Formula & Space group & Case & Functional & Remark & Computed bandgap energy [eV] & experimental value \\
\hline
Ta4GeSi & - & (101) film, about 8 Å thick, with Pd for the outermost Ge & HSE12s+SOC & - & 0.00 & - \\
V5GaAl2 & - & (100) film, t_film ≈ 9 Å, surface ∥ parent {110}_tet, In replacing the outermost Al & GGA-PBEsol & - & 0.00 & - \\
Ba5Mg & C2/m, No. 12 & - & HSE & - & 0.00 & - \\
Ti2Pd2GaSb (110) & I-42d, No. 122 & film thickness 8.5 Å & N12 & - & 0.00 & - \\
Sc2S2Se & Immm & (100) surface, 11.1 Å film & HSE & - & 2.10 & - \\
Si2GeSn & P2/m, No. 10 & - & HISS+SOC & - & 0.33 & - \\
Li4SrAs2 (11-20) & R-3m, No. 166 & film thickness 6.6 Å & mBEEF & - & 1.00 & - \\
GaAl2C (10-10) & P63/mmc, No. 194 & film thickness 7.9 Å & r²SCAN & - & 0.00 & - \\
Ga2Al2NP3 & Cm & - & TASK & - & 1.18 & - \\
Mg2Tl (10-10) & P-62m, No. 189 & film thickness 7.0 Å & HSE & - & 0.00 & - \\
LaMn6Sn4Ge2 (10-11) & P6/mmm, No. 191 & film thickness 8.1 Å & r²SCAN & - & 0.00 & - \\
Rb3Na6SbAs2O12 & I222, No. 23 & - & LAK & - & 3.71 & - \\
Zr2MoAu (110) & P4/mmm, No. 123 & film thickness 4.8 Å & HSE & - & 0.00 & - \\
Mg2GaBiN4 & Pmc21, No. 26 & - & GLLB-SC & - & 0.91 & - \\
Fr2Zn2Te3 & C2/m & - & r²SCAN & - & 0.86 & - \\
Na2InGaS4 & I-4, No. 82 & - & HSE & - & 3.43 & - \\
Ta4VMo & - & (110) film, about 9 Å thick & HSE & - & 0.00 & - \\
BaScAs & P4/nmm, No. 129 & - & HSE & - & 0.00 & - \\
CsZnBr3 (001) & C2/m, No. 12 & film thickness 5.8 Å & GAM & - & 4.12 & - \\
Ti2TaZn6 (10-10) & P6/mmm, No. 191 & film thickness 6.3 Å & HSE & - & 0.00 & - \\
Ta4Mo & I4/mmm & (001) surface, 8.2 Å film & HSE & - & 0.00 & - \\
Sn3Se4 & R-3m & sheet, 2 layers & GGA-PBEsol & - & 0.00 & - \\
Co2SiGe3 & Pn-3m, No. 224 & - & r²SCAN & - & 0.00 & - \\
double perovskite Ba2YNbO6 (110) & - & film thickness 5.9 Å & r²SCAN & - & 2.75 & bulk Ba2YNbO6 (Fm-3m): band gap 3.8 eV (powder, diffuse reflectance) \\
FrLiMgTe2 (100) & I-4m2, No. 119 & film thickness 11.5 Å & HISS & doubtful: the cells may differ in a second way, such as a distortion that only some of them made, so their differences needn't come from the stated change & 2.45 & - \\
Na3LiS4 & C222 & - & DD-r²SCANH & - & 3.71 & - \\
MnFeAl2 (100) & I-4m2, No. 119 & film thickness 7.2 Å & HISS & - & 0.00 & - \\
BaRhGe3 (100) & I4mm, No. 107 & film thickness 9.0 Å & HSE & - & 0.00 & - \\
CaMgAu2 & P4/mmm, No. 123 & - & GGA-PBEsol & - & 0.00 & - \\
Sr3InAlSi2 (010) & Imm2, No. 44 & film thickness 9.5 Å & HSE & - & 0.00 & - \\
AuCuZn2 & Pmmn & (100) surface, 6.6 Å film & HSE & - & 0.00 & - \\
FePd2Au (110) & P4/mmm, No. 123 & film thickness 7.8 Å & HSE12s & - & 0.00 & - \\